Task: estimate the PBE result for GeO2 (I-43m).
Answer: volume 20.7 Å³/atom
In experiments on GeO2 (P42/mnm), the volume is 9.26 Å³/atom (diffraction).

Q: What does r²SCAN give for Li4Mo3O11 (C2)?
A: The volume is 15.1 Å³/atom.

Q: What does r²SCAN give for LaBi2O4Br (P4/mmm)?
A: The volume is 18.6 Å³/atom.

Q: What does PBE give for KCuZnTe2 (I-4m2)?
A: The volume is 28.0 Å³/atom.

Task: estimate the r²SCAN result for TiBeB2 (Cmcm).
Answer: volume 8.3 Å³/atom

Q: What does r²SCAN+U+rVV10 give for MnF3 (R-3)?
A: The volume is 12.4 Å³/atom.
As measured, MnF3 (C2/c) has a volume of 12.55 Å³/atom (diffraction).

Q: What does PBE give for KMnSb (P4/nmm)?
A: The volume is 29.3 Å³/atom.
In the lab, KMnSb (P4/nmm) shows a volume of 29.00 Å³/atom (diffraction).

Q: What does PBE give for La2MnCo3 (R-3m)?
A: The volume is 16.7 Å³/atom.

Task: estimate the PBE result for CaCO3 (R32).
Answer: volume 12.8 Å³/atom
In the lab, CaCO3 (R-3c) shows a volume of 12.27 Å³/atom (diffraction).

Q: What does HSEsol give for K2MgSiS4 (I-42m)?
A: The volume is 22.8 Å³/atom.

Task: estimate the r²SCAN result for Ba3Er4O9 (P3).
Answer: volume 16.9 Å³/atom
In experiments on Ba3Er4O9 (R3), the volume is 16.76 Å³/atom (diffraction).

Task: estimate the r²SCAN result for Nb6GaSn (Pm-3).
Answer: volume 17.9 Å³/atom

Q: What does r²SCAN give for EuNiAl4 (Pmma)?
A: The volume is 17.8 Å³/atom.

Task: estimate the r²SCAN result for SrTa2O6 (Pbam).
Answer: volume 13.4 Å³/atom
Measurements on SrTa2O6 (Pnma) find a volume of 13.12 Å³/atom (diffraction).

Task: estimate the PBE result for BaB2Se4 (I422).
Answer: volume 25.3 Å³/atom

Q: What does r²SCAN+rVV10 give for TiSiAs (I4/mmm)?
A: The volume is 15.7 Å³/atom.